DFT results

SrFeIrO6 (space group P312) by HSE (remark: the magnetic order is undecided) → maximum on-site magnetic moment 2.61 Bohr magnetons, magnetization 0.00 T, energy advantage of parallel spin alignment over the best alternative arrangement -1 meV per magnetic atom
Mg5ZnO6 (space group C2/m) by G0W0@r²SCAN → offset of the lowest direct bandgap above the fundamental bandgap in one-shot GW before excitonic corrections 0.44 eV
Ca2Al2O5 (space group Ima2), (010) surface by the study of adsorption in HSE06 (starting from r²SCAN's structures) → ΔE_ads(NH3) at the HSE06 level -1.67 eV
NaIrO2 (space group R-3m) by r²SCAN → compression modulus 132 GPa
(100) TiZn surface (space group Fd-3m) by r²SCAN → γ_surf 1.77 J m-2
Te2SO7 (space group Pmn2_1) by r²SCAN+D4 → density 4.61 g/cm³, E_compound − E_competing phases -47 meV per atom [experimental value: density 4.61 g/cm³ (calculated from X-ray cell)]
Er2Co2Sn (space group Immm) by r²SCAN → compression modulus 89 GPa
SrGeSe2 (space group Pmc2_1) by r²SCAN → theoretical direct band gap 1.02 eV
(101) TaFeGe surface (space group Pnma), nonmagnetic calculation by GGA-PBEsol → work function Φ 4.30 eV
NiAs-type CuSn by r²SCAN, from the Fermi surface → directionally averaged Drude plasma energy 8.18 eV
(10-1) Sc6AsSe5 surface (space group C2/m) by r²SCAN → γ_surf 0.55 J m-2
α-ThC2 by r²SCAN+rVV10 → density 9.14 g/cm³, E_compound − E_competing phases -66 meV per atom, cohesive energy 7.66 eV/atom, electronic density of states at the Fermi level N(E_F) 0.33 per eV per atom [experimental value: density 8.96 g/cm³ (monoclinic), cohesive energy 7.35 eV per atom (monoclinic, atomization energy from thermochemical data at 298 K)]
(10-10) Zn2InGaO5 surface (space group P6_3/mmc) by r²SCAN → E_ads(H2O) on a metal or metalloid ion -1.19 eV, E_ads(NH3) on a metal or metalloid ion -1.27 eV, adsorption energy difference (H2O minus NH3) at a metal or metalloid cation site 0.08 eV
LuBeGe (space group P-6m2) by RPA on RPBE's orbitals, for r²SCAN+rVV10's lowest face → RPA surface energy 1.59 J m-2
Cd4BeS5 (space group I-4) by r²SCAN → V/N 22.6 Å3/atom
Ca2V2O7 (space group C2/m) by HSE → theoretical direct band gap 5.08 eV, density 3.00 g/cm³, E_compound − E_competing phases -56 meV per atom [experimental value: Ca2V2O7 (P-1): band gap 2.67 eV (powder, UV-visible absorption edge)]
(110) Nb2OF5 surface (space group I4/mmm) by r²SCAN → work function Φ 4.17 eV
Zr2Co2Al (space group Immm) by r²SCAN → V/N 15.9 Å3/atom
Tc2N (space group P6_3/mmc) by r²SCAN → V/N 11.1 Å3/atom
SrNiIr (space group Imma) by r²SCAN+rVV10 → density 10.65 g/cm³, E_compound − E_competing phases 29 meV per atom, cohesive energy 4.99 eV/atom, electronic density of states at the Fermi level N(E_F) 0.57 per eV per atom
monoclinic La2Ti2O7, chromium atom occupying a titanium lattice site by the study of a defect (r²SCAN, against HSE06's band edges) → mid-gap defect formation energy in the most favourable chemical-potential limit 0.26 eV
(010) Mg2HgTe3 surface (space group Cc) by r²SCAN+D3 → ionisation energy I at the semilocal level 5.86 eV, electron affinity (semilocal DFT) 4.10 eV
SrNiGe3 (space group I4mm) by r²SCAN → magnetic moment per atom 0.00 μ_B/atom
Sr3Al2O6 (space group I4/mmm) by r²SCAN+rVV10 → rigidity modulus 78 GPa, elastic modulus (E) 196 GPa